DFT results

1. Rh4Co(11-20) surface (space group No. 166), 4.0 Å thick layer: DFT-PBEsol WF 4.5 eV
2. Cr4Ru8Be3Sn (space group No. 221): DFT (LDA) formation energy 0.0 eV/atom
3. MgCd3Zn2Te6 (space group No. 8): DFT-PBEsol formation energy -0.4 eV/atom
4. Ni4Co8PdPt3 (space group No. 156): DFT-PBEsol DOS within ~0.4 eV of EF 1.064 states/eV per atom, spin polarisation of the electronic states near the Fermi level -57.40 %, VRH shear modulus G 106.5 GPa, E_Hill 278.1 GPa, elastic constant C11 412.6 GPa, elastic constant C12 169.2 GPa
5. Y2RhNiAl(100) surface (space group No. 44), 8.2 Å thick layer: hybrid DFT (HSE06) computed bandgap energy 0.0 eV
6. V2In(110) surface (space group No. 139), 4.5 Å thick layer: DFT (r2SCAN) film thickness (nucleus to nucleus) 3.378 Å
7. ordered Sn0.125Ge0.75Si0.125 (space group No. 8), neutral Va_Sn (next to 2 Ge and 2 Si), 32-atom supercell, referenced to the pure elements: hybrid DFT (HSE06) (remark: doubtful: it includes the strain energy of another functional's geometry) E_f 3.2 eV
8. MgHg4SeTe4(010) surface (space group No. 44), 9.1 Å thick layer: hybrid DFT (HSE06) (remark: doubtful: the cells may differ in a second way, such as a distortion that only some of them made, so their differences needn't come from the stated change) computed direct band gap 1.280 eV
9. Ti3CoZn2 (space group No. 123): DFT (r2SCAN) lattice constant a 3.045 Å, cell parameter along the c axis 9.334 Å, crystallographic density Dx 6.393 g/cm³, average distance from each atom to its closest neighbor 2.637 Å, minimum nearest-neighbour distance 2.575 Å
10. Ti5VAu2 (space group No. 115), neutral Va_V, 32-atom supercell, referenced to the pure elements: SevenNet-l3i5 (machine-learned potential) E_f 1.0 eV
11. ScSe2 (space group No. 2), two-dimensional (2D) nanosheet, layer count 1: r2SCAN+D3(BJ) (remark: doubtful) hole effective mass (harmonic mean over directions) 0.866 m_e
12. ZrNb2N3 (space group R32), neutral Nb vacancy (site 1 of 2), 48-atom cell, from the pure elements: hybrid DFT (HSE06) (remark: doubtful: it includes the strain energy of another functional's geometry) E_f 3.9 eV
13. LaPd2GeSb (space group No. 129): r2SCAN+SOC (remark: doubtful: it includes the strain energy of another functional's geometry) formation energy -1.0 eV/atom
14. LaAg2Si2(100) surface (space group No. 139), 8.5 Å thick layer: HSEsol computed bandgap energy 0.0 eV
15. In5GaTeSe5 (space group Cm): PET-MAD-S 1.6+D3(BJ) (machine-learned potential) lowest optical phonon frequency at Γ (imaginary shown as negative) 37.34 cm⁻¹
16. Y2CrMnO6 (space group P21/c), neutral Mn-on-Y antisite, 40-atom cell: hybrid DFT (HSE06) (remark: not the ground state; doubtful: the result may owe much to the strain of another method's geometry) computed largest energy gap near the Fermi level 0.495 eV, computed energy separation between the highest filled and lowest empty states 0.472 eV
17. Ga3B2As5 (space group No. 44), neutral Va_As (next to 1 B), 50-atom supercell: r2SCAN+rVV10 net spin magnetic moment per cell 1 μ_B, largest single-site spin moment (m_max) 0.194 μ_B
18. Nb3Ag2 (space group I4/mmm), (110) surface, 7.1 Å film: WC (remark: doubtful: it includes the strain energy of another functional's geometry) surface energy γ 2.0 J/m²
19. Y10Ga3Bi3 (space group No. 189), Lu_Y (next to 3 Bi, 2 Ga and 10 Y), substituted fraction x = 1/20: DFT-PBEsol DOS within ~0.4 eV of EF 0.784 states/eV per atom
20. Ga2Te5 (space group I4/m), Cu substituting for Te (4-fold site), 1 in 20: DFT (r2SCAN) net spin magnetic moment per cell 1 μ_B, largest single-site spin moment (m_max) 0.242 μ_B
21. GeSe (space group Cm), neutral Ge vacancy (3-fold site), 30-atom cell: WC computed largest energy gap near the Fermi level 0.472 eV, computed energy separation between the highest filled and lowest empty states 0.190 eV [observed: undoped GeSe (Pnma): band gap = 1.2 eV (optical)]
22. NbCrGaC (space group P63mc), Se substituting for C, 1 in 8: rev-vdW-DF2 DOS within ~0.4 eV of EF 0.716 states/eV per atom
23. InSbS3 (space group No. 12), two-dimensional (2D) nanosheet, 2 ML: r2SCAN+D3(BJ) ionization potential 6.0 eV
24. Ni8In3AuZn4 (space group No. 71): DFT (r2SCAN) average distance d_avg from In to the 12 nearest atoms 2.670 Å